compound & symmetry & system & observed & theory & remark & result \\
\hline
AlGaInSb$_3$ & #20 & - & - & r²SCAN & - & atomic volume 31.0 Å³ per atom \\
SnSi$_4$C$_5$ & #160 & - & - & LAK & doubtful: it includes the strain energy of another functional's geometry & E$_f$ 0.05 eV/atom \\
Pd3In & Pmmn & - & Pd3In (I4/mmm): formation enthalpy -212.6 kJ/mol (powder, 320 K, liquid-tin solution calorimetry) & GGA-PBEsol & - & E$_f$ -0.46 eV/atom \\
AlLiCs$_2$Cl$_6$ & #164 & - & - & GGA-PBEsol & - & atomic volume 26.4 Å³ per atom \\
TaB$_2$ & #194 & - & TaB2 (phase not stated): band gap 0 eV (metallic, no gap) & HSE & - & calculated band gap E$_g$ 0.00 eV \\
Ga$_5$InBa$_4$Si$_2$ & #44 & - & - & optB88-vdW & - & density of states N(E) averaged over approximately E$_F$ ± 0.4 eV 0.517 states/eV per atom \\
VAg$_3$S$_2$Te$_2$ & #35 & - & - & GGA-PBEsol & - & incompressibility 28 GPa \\
BiLaK$_2$Te$_4$ & #10 & - & - & r²SCAN & without LO-TO splitting & highest Γ-point phonon frequency 143 cm⁻¹ \\
MgScCu & P-62m & on the lattice of MgScRh & - & r²SCAN+rVV10 & - & calculated band gap E$_g$ 0.00 eV \\
FrCsAg2Te2 & P-3m1 & - & - & PET-MAD-S 1.6 (machine-learned potential) & - & atomic volume 38.6 Å³ per atom \\
Cu$_2$MoMg & #123 & - & - & GGA-PBEsol & - & E$_f$ 0.14 eV/atom \\
ZrTi2CuGa2 & I4/mmm & - & - & HISS & - & density of states N(E) averaged over approximately E$_F$ ± 0.4 eV 0.520 states/eV per atom \\
CdCu$_2$GeTe$_4$ & #121 & - & - & ωB97X & - & calculated band gap E$_g$ 4.70 eV \\
NbHf$_2$Se$_2$Te$_4$ & #156 & +0.5% uniaxial strain along [11-20] & - & rVV10 & without LO-TO splitting & highest Γ-point phonon frequency 231 cm⁻¹ \\
LiZrNO & Pmmn & - & - & GGA-PBEsol & without LO-TO splitting & highest Γ-point phonon frequency 593 cm⁻¹ \\
CoSi & C2/m & - & - & DFT-LDA & - & density of states N(E) averaged over approximately E$_F$ ± 0.2 eV 0.369 states/eV per atom; avg. Fermi velocity v$_F$ 2.394 10⁵ m/s; relative total energy (P213 phase taken as zero) 95.84 meV per atom \\